First-principles data

Calculations on triclinic TlHg₂AlBr₄ [P1] with r2SCAN+rVV10 yield an energy spacing of the two uppermost valence bands of 1.03 eV.
Calculations on tetragonal Cs₂Rb₂OI₂ [I4/mmm] with r2SCAN+rVV10 shifted to the HSE06 gap yield a calculated absorption onset relative to the band gap of 0.76 eV, a photon energy at which the direct absorption coefficient reaches 10 μm⁻¹ of 4.39 eV, a 589 nm absorption coefficient due to k-conserving transitions of 0.00 per μm and an ideal solar cell efficiency for a 0.5 μm thick absorber with direct absorption only of 7.0 %.
Calculations on monoclinic K₃Bi₂NpTe₆ [C2/m] with r2SCAN+rVV10 yield a largest on-site spin moment (sphere-integrated) of 3.85 μB.
With DFT-r2SCAN, we obtain for tetragonal La₂Rh₄ZnSb₃ [P-4m2] an atomic volume of 20.9 A^3/atom.
Calculations on rhombohedral UCmO₄ [R-3m] with r2SCAN+U shifted to the HSE06 gap yield a long-wavelength limit of the optical refractive index n_∞ of 2.28, an electronic dielectric constant of 5.19, a refractive index at a wavelength of 589 nm of 2.36, a long-wavelength Δn of 0.143, a refractive-index anisotropy at 589 nm of 0.158 and a reciprocal dispersive power of 17.
With DFT-HSE06, we obtain for monoclinic AgBSe₂ [Cc] a calculated E_g (direct) of 2.41 eV and a calculated band-gap energy (incl. SOC) of 1.92 eV.
Calculations on orthorhombic Zr₅Rh₆In [Immm] with DFT-r2SCAN yield an ε″ (interband, 0.5 eV) of 95, an ε″ (interband, 0.75 eV) of 45, an ε″ (interband, 1 eV) of 30, an ε″ (interband, 1.25 eV) of 25, an ε″ (interband, 1.5 eV) of 19 and an ε″ (interband, 2 eV) of 14.
With DFT-r2SCAN, we obtain for SiO2 [C2/c] a calculated E_g (direct) of 6.48 eV. Measurements on SiO2 (P42/mnm) find an optical gap of 8.75 eV (single crystal, 290 K, optical absorption threshold).
With DFT-r2SCAN, we obtain for orthorhombic CaMg₄Rh [Pmma] a mean atoms-in-molecules (AIM) basin volume for Ca of 17.3 Å3, a mean atoms-in-molecules (AIM) basin volume for Mg of 15.9 Å3 and a mean atoms-in-molecules (AIM) basin volume for Rh of 57.2 Å3.
With DFT-r2SCAN, we obtain for tetragonal FeAu [P4/mmm] a N(E_F) of 0.53 per eV per atom.
With DFT-r2SCAN, we obtain for hexagonal Hf₃IrCu₂Al₃ [P-62m] a L* (CIELAB colour) of 76, a CIELAB a* of -1, a b* coordinate in CIELAB colour space of 6 and a C*_ab of 6.
Calculations on Mn5(HAsO4)2(AsO4)2·4H2O [C2/c] with r2SCAN+U yield an energy separation between the spin-up and spin-down valence band maxima of 0.35 eV and a CBM offset between the two spin channels of 0.08 eV.
With DFT-r2SCAN, we obtain for monoclinic MgBeSe₂ [Cm] an elastic constant C46 of 8.0 GPa.
Calculations on monoclinic Al₂TiI₆Br₂ [C2/m] with r2SCAN+U+rVV10 shifted to the HSE06 gap yield a refractive index at 589 nm at 18° to the c axis of 2.00, a refractive index n along [010] at λ = 589 nm of 2.01 and a real part of the refractive index at 589 nm with the electric field 12° off the a axis of 2.07.
Calculations on trigonal NaAlVF₆ [P-31c] with r2SCAN+U yield an avg. Bader charge (Na) of 0.92 e, an avg. Bader charge (Al) of 2.63 e, an avg. Bader charge (V) of 1.62 e and an avg. Bader charge (F) of -0.86 e.
With DFT-r2SCAN, we obtain for monoclinic Mn₂RhAu₆ [C2/m] a heat of formation of -0.20 eV atom⁻¹.